Calculated properties

r²SCAN gives MoRbB3O8 in P1 a volume of 15 Å³ per atom.
r²SCAN gives ZrHf3O4Se4 in R3 a volume of 16 Å³ per atom.
r²SCAN predicts that CaRhH3 in Pm-3m has a volume of 10 Å³ per atom.
PBE predicts that YAgTe2 in P-42_1m has a volume of 30 Å³ per atom.
r²SCAN gives TaTiH3 in Pmm2 a volume of 8 Å³ per atom.
r²SCAN+rVV10 gives Ta2KO5 in Cmmm a volume of 12 Å³ per atom.
r²SCAN+rVV10 gives CsSbO2 in C2/c a volume of 23 Å³ per atom.
r²SCAN predicts that RbPbCO3F in P-6m2 has a volume of 17 Å³ per atom.
r²SCAN gives Zn2PBr in Pna21 a volume of 24 Å³ per atom.
r²SCAN+rVV10 predicts that NaGeNS in Pmn2_1 has a volume of 16 Å³ per atom.
r²SCAN predicts that BeB2C2 in Pmmn has a volume of 8 Å³ per atom.
r²SCAN predicts that La2CCl in R-3m has a volume of 24 Å³ per atom. Experiment gives it a volume of 23.54 Å³/atom (diffraction).